First-principles data

DFT-PBEsol run on ScLuO3 (P3m1, No. 156) finished: G_VRH = 39.21 GPa, Hill-averaged Young's modulus = 109.3 GPa, C11 = 288.1 GPa, C12 = 171.1 GPa, C13 = 117.4 GPa, C33 = 202.6 GPa
PET-OMat-S (machine-learned potential) run on ordered Mg0.5Zn0.5WO4 (P2, No. 3) finished: G_VRH = 62.18 GPa, Hill-averaged Young's modulus = 161.9 GPa, Poisson's ratio (Hill) = 0.302, longitudinal wave speed cL in a polycrystal = 5.579 km/s, transverse acoustic velocity vT in polycrystalline form = 2.973 km/s, elastic Debye temperature θD = 437.9 K
DFT-PBEsol run on zinc-blende AlP finished: G_VRH = 46.04 GPa, Hill-averaged Young's modulus = 117.3 GPa, C11 = 128.0 GPa, C12 = 66.07 GPa, C44 = 60.11 GPa
PET-OMAD-S (machine-learned potential) run on YSc4InN6 (C2/m, No. 12) finished: G_VRH = 123.8 GPa, Hill-averaged Young's modulus = 304.3 GPa, Poisson's ratio (Hill) = 0.229, longitudinal wave speed cL in a polycrystal = 8.049 km/s, transverse acoustic velocity vT in polycrystalline form = 4.775 km/s, elastic Debye temperature θD = 689.4 K
CHGNet 0.3.0 (machine-learned potential) run on antifluorite Mg2Ge finished: G_VRH = 15.41 GPa, Hill-averaged Young's modulus = 42.79 GPa, C11 = 87.40 GPa, C12 = 51.95 GPa, C44 = 14.04 GPa, Poisson's ratio (Hill) = 0.388 [observed: shear modulus 46.9 GPa (single crystal, isotropic average of measured single-crystal elastic constants), C11 117.9 GPa (sound velocities), C12 23 GPa (sound velocities), C44 46.5 GPa]
DFT (LDA) run on Cd2HgTe3 (P3m1, No. 156) finished: G_VRH = 14.22 GPa, Hill-averaged Young's modulus = 38.61 GPa, C11 = 68.04 GPa, C12 = 36.62 GPa, C13 = 30.87 GPa, C33 = 72.02 GPa
DFT-PBEsol run on YSc2Al3N6 (Cm) finished: G_VRH = 45.14 GPa, Hill-averaged Young's modulus = 123.5 GPa, Poisson's ratio (Hill) = 0.368, longitudinal wave speed cL in a polycrystal = 7.643 km/s, transverse acoustic velocity vT in polycrystalline form = 3.496 km/s
DFT-PBE run on Zn2HfSnO6 (R3, No. 146) finished: G_VRH = 75.32 GPa, Hill-averaged Young's modulus = 187.6 GPa, C11 = 254.7 GPa, C12 = 92.40 GPa, C13 = 63.55 GPa
DFT (LDA) run on TlCl (Fm-3m) finished: G_VRH = 8.94 GPa, Hill-averaged Young's modulus = 24.37 GPa, C11 = 68.11 GPa, C12 = 10.50 GPa, C44 = 2.94 GPa [observed: TlCl (Pm-3m): shear modulus 9.3 GPa, Young's modulus 25 GPa]
MACE-MPA-0 (machine-learned potential) run on Ba2PbHf3O9 (P4/mmm, No. 123) finished: G_VRH = 92.23 GPa, Hill-averaged Young's modulus = 233.3 GPa, C11 = 306.6 GPa, C12 = 97.19 GPa, C13 = 93.90 GPa, C33 = 306.6 GPa
MACE-MPA-0 (machine-learned potential) run on HfSn3S6Se2 (Cm, No. 8) finished: G_VRH = 20.58 GPa, Hill-averaged Young's modulus = 51.25 GPa
DFT-r2SCAN run on SnGe (F-43m) finished: G_VRH = 36.21 GPa, Hill-averaged Young's modulus = 88.99 GPa, C11 = 89.07 GPa, C12 = 37.49 GPa, C44 = 45.46 GPa
PET-MAD-S 1.6 (machine-learned potential) run on ordered Sn0.25Ge0.5625Si0.1875 (P3m1, No. 156) finished: G_VRH = 31.20 GPa, Hill-averaged Young's modulus = 79.23 GPa, C11 = 98.11 GPa, C12 = 37.12 GPa, C13 = 30.69 GPa, C33 = 124.8 GPa
PBE+U+D3(BJ) run on Cu2InScO4 (P-3m1, No. 164) finished: G_VRH = 36.57 GPa, Hill-averaged Young's modulus = 100.2 GPa, C11 = 189.9 GPa, C12 = 69.01 GPa, C13 = 87.96 GPa
SevenNet-0 (machine-learned potential) run on Co2Pt2PdNi (C2/m) finished: G_VRH = 69.16 GPa, Hill-averaged Young's modulus = 187.1 GPa
SevenNet-l3i5+D3(BJ) (machine-learned potential) run on HfGeO4 (P2/c) finished: G_VRH = 52.39 GPa, Hill-averaged Young's modulus = 143.0 GPa, Poisson's ratio (Hill) = 0.365, longitudinal wave speed cL in a polycrystal = 5.875 km/s, transverse acoustic velocity vT in polycrystalline form = 2.712 km/s, elastic Debye temperature θD = 394.6 K
PET-OMat-S (machine-learned potential) run on TiMoAl6 (C2/m, No. 12) finished: G_VRH = 88.73 GPa, Hill-averaged Young's modulus = 213.8 GPa, Poisson's ratio (Hill) = 0.205, longitudinal wave speed cL in a polycrystal = 7.621 km/s, transverse acoustic velocity vT in polycrystalline form = 4.643 km/s, elastic Debye temperature θD = 613.5 K
SevenNet-l3i5 (machine-learned potential) run on SiPb (F-43m, No. 216) finished: G_VRH = 14.96 GPa, Hill-averaged Young's modulus = 41.44 GPa, ΔE relative to I-4m2 = -93.29 meV atom⁻¹, Poisson's ratio (Hill) = 0.385, longitudinal wave speed cL in a polycrystal = 3.619 km/s, transverse acoustic velocity vT in polycrystalline form = 1.567 km/s
MACE-MPA-0 (machine-learned potential) run on Ti3Ag (Pm-3m) finished: G_VRH = 17.41 GPa, Hill-averaged Young's modulus = 49.63 GPa, C11 = 114.8 GPa, C12 = 109.3 GPa, C44 = 45.76 GPa, Poisson's ratio (Hill) = 0.426
SevenNet-0 (machine-learned potential) run on Cs2AuCuO4 (Amm2, No. 38) finished: G_VRH = 10.25 GPa, Hill-averaged Young's modulus = 27.42 GPa, Poisson's ratio (Hill) = 0.338, longitudinal wave speed cL in a polycrystal = 2.880 km/s, transverse acoustic velocity vT in polycrystalline form = 1.426 km/s, elastic Debye temperature θD = 164.5 K
DFT-r2SCAN run on CsRbPtCl3Br3 (R3m, No. 160) finished: G_VRH = 7.39 GPa, Hill-averaged Young's modulus = 18.57 GPa, C11 = 23.85 GPa, C12 = 8.05 GPa, C13 = 6.59 GPa
DFT (LDA) run on TlGaF4 (I-4m2, No. 119) finished: G_VRH = 11.32 GPa, Hill-averaged Young's modulus = 30.70 GPa, C11 = 57.27 GPa, C12 = 30.34 GPa, C13 = 28.56 GPa
SevenNet-l3i5 (machine-learned potential) run on AuLuSSe (R3m) finished: G_VRH = 7.35 GPa, Hill-averaged Young's modulus = 20.21 GPa, C11 = 77.90 GPa, C12 = 51.62 GPa, C13 = 5.03 GPa, C33 = 25.01 GPa
PET-MAD-S 1.6 (machine-learned potential) run on Y3Sc4N7 (R-3m, No. 166), R-3m ordering, 43% unlike pairs finished: G_VRH = 137.7 GPa, Hill-averaged Young's modulus = 323.6 GPa, ΔE relative to the R3m configuration = -0.833 meV atom⁻¹, Poisson's ratio (Hill) = 0.175, longitudinal wave speed cL in a polycrystal = 8.304 km/s, transverse acoustic velocity vT in polycrystalline form = 5.211 km/s
PET-OMAD-S (machine-learned potential) run on ordered Sn0.1Si0.4Ge0.5 (Cm, No. 8) finished: G_VRH = 38.27 GPa, Hill-averaged Young's modulus = 97.11 GPa, Poisson's ratio (Hill) = 0.269, theoretical Vickers hardness (Hv, empirical model) = 5.780 GPa, longitudinal wave speed cL in a polycrystal = 5.248 km/s, transverse acoustic velocity vT in polycrystalline form = 2.952 km/s
SevenNet-0 (machine-learned potential) run on AlC2N (P222_1, No. 17) finished: G_VRH = 96.28 GPa, Hill-averaged Young's modulus = 258.9 GPa, Poisson's ratio (Hill) = 0.344, theoretical Vickers hardness (Hv, empirical model) = 14.54 GPa, longitudinal wave speed cL in a polycrystal = 11.09 km/s, transverse acoustic velocity vT in polycrystalline form = 5.401 km/s
PET-OMAD-S (machine-learned potential) run on CdCu5 (P6/mmm) finished: G_VRH = 47.18 GPa, Hill-averaged Young's modulus = 125.2 GPa, C11 = 185.7 GPa, C12 = 92.30 GPa, C13 = 78.89 GPa, C33 = 214.5 GPa
SevenNet-0 (machine-learned potential) run on Li16Sb2N8O (R-3) finished: G_VRH = 53.16 GPa, Hill-averaged Young's modulus = 128.4 GPa, C11 = 146.1 GPa, C12 = 37.03 GPa, C13 = 46.75 GPa, C33 = 109.7 GPa
PET-OMat-S (machine-learned potential) run on Ti4MoCN4 (R3m, No. 160) finished: G_VRH = 145.2 GPa, Hill-averaged Young's modulus = 370.1 GPa, C11 = 470.5 GPa, C12 = 165.9 GPa, C13 = 185.2 GPa, C33 = 440.7 GPa
DFT (LDA) run on TiS2 (P-3m1, No. 164), fixed HfS2 cell finished: G_VRH = 19.74 GPa, Hill-averaged Young's modulus = 41.67 GPa, C11 = 100.2 GPa, C12 = 8.42 GPa, C13 = -3.90 GPa, C33 = 10.49 GPa
PET-OMAD-S (machine-learned potential) run on Sc3BAlN5 (Cm, No. 8) finished: G_VRH = 100.1 GPa, Hill-averaged Young's modulus = 253.6 GPa, Poisson's ratio (Hill) = 0.266, longitudinal wave speed cL in a polycrystal = 8.965 km/s, transverse acoustic velocity vT in polycrystalline form = 5.061 km/s, elastic Debye temperature θD = 770.1 K
MACE-MPA-0 (machine-learned potential) run on NbTi3O8 (Pmm2, No. 25) finished: G_VRH = 25.35 GPa, Hill-averaged Young's modulus = 70.03 GPa